Simulation summary

Q: What does DFT (PBEsol) give for TiWCo2 (#123)?
A: The volume is 13 Å^3/atom.

Q: What does r2SCAN+rVV10 give for HfMoN2 (#25)?
A: The calculated VBM–CBM gap is 0.0 eV.

Task: estimate the GFN1-xTB (tight binding) result for Li3Ti8O16 (#115) ([001] axis strained by +3%, remaining dimensions unchanged).
Answer: density of states N(E) averaged over approximately E_F ± 0.4 eV 0.453 states/eV per atom, E_strain 3.815 meV atom⁻¹ and axial stress under uniaxial loading (tensile positive) 4.574 GPa

Task: estimate the PET-MAD-S 1.6 (machine-learned potential) result for GePb3C3Sn (#6).
Answer: formation energy per atom 1.1 eV atom⁻¹

In the lab, MgSe (Fm-3m) shows a bulk modulus of 62.8 GPa (powder, energy-dispersive X-ray diffraction under pressure).
Q: What does DFT (PBE) give for zinc-blende MgSe?
A: The B_0 is 45 GPa.

Task: estimate the GW (G₀W₀@PBEsol) result for hexagonal YAlO3.
Answer: calculated minimum direct band gap 5.952 eV

Q: What does DFT (PBEsol) give for ordered Ta0.5Nb0.5C (#44) (fixed TaMoC2 cell)?
A: The nearest-neighbor distance averaged over all atoms is 2.218 Å and the avg. NN distance at the Nb site (6 neighbors) is 2.219 Å.

Task: estimate the MACE-MPA-0 (machine-learned potential) result for ZrCo7Si8 (#47) (remark: doubtful: it relaxed to a cell whose proportions differ from the given one's by over 8%).
Answer: frequency of the lowest Γ-point optical mode (negative values denote imaginary frequencies) -175.2 cm⁻¹

Q: What does PBE+U give for Ba3CoIrO6 (#15)?
A: The formation energy per atom is -2.3 eV atom⁻¹.

Q: What does SevenNet-l3i5 (machine-learned potential) give for CaLi2ZrS4 (#7) (remark: without LO-TO splitting)?
A: The highest phonon wavenumber at q = 0 (without LO–TO splitting) is 359 cm⁻¹.

Task: estimate the DFT (PBEsol) result for ZnB2CSi (Pmn21) (at 1.5 GPa).
Answer: distance from B to its farthest first-shell neighbor 2.164 Å and relative volume change -2.713 %

Q: What does SCAN give for TiZn3 (#221) (fixed VZn3 cell)?
A: The calculated VBM–CBM gap is 0.0 eV.

Task: estimate the revPBE result for Co3Pt2Ni3 (#6) (uniaxial [010] strain of +4.5%).
Answer: density of states N(E) averaged over approximately E_F ± 0.2 eV 1.215 states/eV per atom, spin polarization near E_F -72.62 % and largest atomic spin magnetic moment 1.844 μB

Task: estimate the DFT (PBE) result for MgNi3CuP10 (#160).
Answer: lattice parameter a 7.110 Å and length of lattice vector c 17.82 Å

Task: estimate the PET-OMAD-S (machine-learned potential) result for a sheet of InS (+4.5% uniaxial strain along a shortest lattice vector, other dimensions held).
Answer: E_strain 10.41 meV atom⁻¹ and in-plane uniaxial stress (+ tensile, − compressive) 2.236 N/m

Task: estimate the DFT (PBE) result for CaFeCO2 (#123).
Answer: formation energy per atom -0.7 eV atom⁻¹

Task: estimate the DFT (PBE) result for K2NiAs2 (#63) (remark: doubtful: the gap is so narrow that the bands may be crossed or inverted).
Answer: calculated minimum direct band gap 0.098 eV

Q: What does PET-OMat-S (machine-learned potential) give for YGa2Al3N6 (#8) (remark: without LO-TO splitting)?
A: The highest phonon wavenumber at q = 0 (without LO–TO splitting) is 774 cm⁻¹.

Task: estimate the DFT (PBE) result for a sheet of Mo3S5Se (remark: doubtful: it includes the strain energy of another functional's geometry).
Answer: formation energy per atom -0.9 eV atom⁻¹

Task: estimate the PET-OMat-S (machine-learned potential) result for ScAl2BN4 (#6).
Answer: formation energy per atom -1.1 eV atom⁻¹

In experiments on CaSnO3 (R-3) at ambient pressure, the band gap is 4.4 eV (powder, optical absorption).
Task: estimate the HSE06@PBE result for CaSnO3 (#148) (at p = 3 GPa).
Answer: calculated VBM–CBM gap 4.9 eV

Task: estimate the DFT (PBE) result for HfZrO4 (P-4m2).
Answer: lattice parameter a 3.612 Å, length of lattice vector c 5.263 Å, D_calc 8.071 g/cm³ and nearest-neighbor distance averaged over all atoms 2.076 Å

When unstrained NaVO3 (Cc) is measured, the volume is 13.74 Å³/atom (diffraction).
Q: What does DFT (PBE) give for α-NaVO3 (C2/c) (-2% biaxial strain in the (001) plane)?
A: The volume is 14 Å^3/atom.

Q: What does DFT (r2SCAN) give for ZrAg (#129) (fixed TiAg cell)?
A: The nearest-neighbor distance averaged over all atoms is 2.816 Å and the avg. NN distance at the Zr site (12 neighbors) is 2.940 Å.

Task: estimate the DFT-LDA result for SnGe2S3 (#139).
Answer: volume 20 Å^3/atom

Q: What does DFT (PBEsol) give for AuInSn2 (#99) ((001) biaxial strain, ε = +1%) (remark: doubtful)?
A: The E_strain is 0.995 meV atom⁻¹.

Task: estimate the r2SCAN+rVV10 result for ZrTi2N3 (#71) (+1% biaxial (001) strain at constant perpendicular cell length).
Answer: density of states N(E) averaged over approximately E_F ± 0.2 eV 0.423 states/eV per atom

Q: What does DFT (PBE) give for a free-standing 2D crystal of SnBiScTe4?
A: The nearest-neighbor distance averaged over all atoms is 3.042 Å, the out-of-plane distance between the outermost atoms is 10.97 Å, the lattice parameter a is 4.362 Å and the avg. NN distance at the Sc site (6 neighbors) is 3.002 Å.

Q: What does DFT (PBEsol) give for RbAsTe2 (P4/mbm)?
A: The formation energy per atom is -0.2 eV atom⁻¹.

Q: What does DFT-LDA give for CoNi4Si10 (#71) (+2.4% biaxial (001) strain at constant perpendicular cell length)?
A: The density of states N(E) averaged over approximately E_F ± 0.4 eV is 0.248 states/eV per atom.

Q: What does DFT-LDA give for Mo3ReS8 (#25) ((010) biaxial strain, ε = -2%)?
A: The density of states N(E) averaged over approximately E_F ± 0.4 eV is 0.235 states/eV per atom.

Q: What does PBE+D3(BJ) give for PtSSe (P-3m1) (P-3m1 order with 25% unlike pairs) (remark: doubtful)?
A: The density of states N(E) averaged over approximately E_F ± 0.4 eV is 0.196 states/eV per atom.